Crystal & Symmetry & System & Theory & Remark & Result & expt. \\
\hline
KCa2BiO5 & #71 & - & AM05 & doubtful & directional harmonic mean hole mass ⟨1/mh*⟩⁻¹ 2.228 m_e & - \\
Mo2RhCo & #123 & - & MACE-MPA-0 (machine-learned potential) & - & formation enthalpy -0.04 eV atom⁻¹ & - \\
In3AlP2Sb2 & #115 & - & GW (G0W0@r²SCAN) & - & theoretical direct gap Eg,dir 0.871 eV & - \\
C7H6N2S8 & #5 & - & r2SCAN meta-GGA & doubtful: it includes the strain energy of another functional's geometry & formation enthalpy 0.17 eV atom⁻¹ & - \\
GeSe2 & P41212 & +3% shear strain between [100] and [001] & HSE06 hybrid DFT & - & theoretical bandgap 1.97 eV & unstrained GeSe2 (amorphous): optical gap 2.2 eV (optical absorption) \\
YGeTaO6 & #162 & - & SCAN+rVV10 & - & formation enthalpy -2.99 eV atom⁻¹ & - \\
C40 NbSi2 & - & -1.5% (10-10) biaxial strain & PET-OMat-S (machine-learned potential) & - & E_strain 8.858 meV per atom; mean in-plane stress σ∥ (positive = tensile) -6.508 GPa & - \\
Au5Sn & C2/m & - & r2SCAN meta-GGA & - & formation enthalpy 0.00 eV atom⁻¹ & Au5Sn (ζ′, hcp, R32): formation enthalpy -34.8 kJ/mol \\
Zr2Sn3Se10 & C2/m & -1.6% uniaxial strain along [010] & rev-vdW-DF2 & - & cell volume per atom 25.9 Å³/atom & - \\
C5H6N2O5 & #2 & -1.2% (001) biaxial strain & rVV10 & - & CBM effective mass 5.29 m_e & - \\
AlMoN2 & #164 & - & MACE-MPA-0 (machine-learned potential) & - & formation enthalpy -0.67 eV atom⁻¹ & - \\
CaAg & Pm-3m & - & DFT (PBEsol) & - & B0 42 GPa & - \\
K2MnGeF6 & #148 & - & DFT (PBEsol) & - & magnetic moment per atom 0.50 μ_B/atom & - \\
Ba2Fe2O5 & #123 & - & AM05+SOC & not the ground state & density of electronic states g(E) within roughly 0.2 eV on either side of the Fermi level 0.597 states/eV per atom; largest atomic spin magnetic moment 3.339 μ_B; maximum absolute local orbital moment 0.050 μ_B & BaFeO2.5 (monoclinic vacancy-ordered perovskite, P21/c): ordered moment 4.2 μB (for Fe, 300 K, neutron powder diffraction) \\
In2Pt & #140 & in the In2Cu lattice & DFT (PBEsol) & - & density of electronic states g(E) within roughly 0.4 eV on either side of the Fermi level 0.358 states/eV per atom & - \\
Cs2InBiI6 & #146 & - & r2SCAN meta-GGA & doubtful & mean electronic dielectric constant ε∞ 6.764; directionally averaged long-wavelength refractive index 2.601 & - \\
WTa6 & #139 & - & EAM (force field) & - & lowest ω_opt(Γ) (< 0 if imaginary) 64.59 1/cm & - \\
FeCoGa & #107 & - & SevenNet-0 (machine-learned potential) & doubtful: it relaxed to a cell whose proportions differ from the given one's by over 8% & cell volume per atom 12.1 Å³/atom & - \\
Nb5W4Co & #123 & -3% (100) biaxial strain & SevenNet-0 (machine-learned potential) & not the ground state & cell volume per atom 16.4 Å³/atom & - \\
Ca4As2HBr & R3m & R3m order with 30% unlike pairs & r2SCAN meta-GGA & doubtful: the cell's symmetry or starting geometry may have kept it from a lower structure & formation enthalpy -1.28 eV atom⁻¹ & - \\
Nb4W5Ta & P4/mmm & - & v2-sregTM & - & power reflection coefficient at 589 nm 54.08 %; real part of the complex refractive index at 589 nm 3.061; real part of the complex refractive index at 193 nm 1.046; k (193 nm) 3.040 & - \\
Ca5Cd4Al & #123 & - & r2SCAN meta-GGA & - & B0 35 GPa & - \\
alpha-SrSiO3 & - & -1.5% (010) biaxial strain, out-of-plane dimension fixed & r²SCAN+D4 & - & theoretical direct gap Eg,dir 5.474 eV & - \\
TaW2Mo3 & #139 & - & PET-MAD-S 1.6 (machine-learned potential) & - & elastic constant C44 95.62 GPa; νH 0.301; polycrystalline longitudinal sound velocity 4.871 km/s; vt (polycrystal) 2.600 km/s; Debye temperature from elastic constants 342.1 K & - \\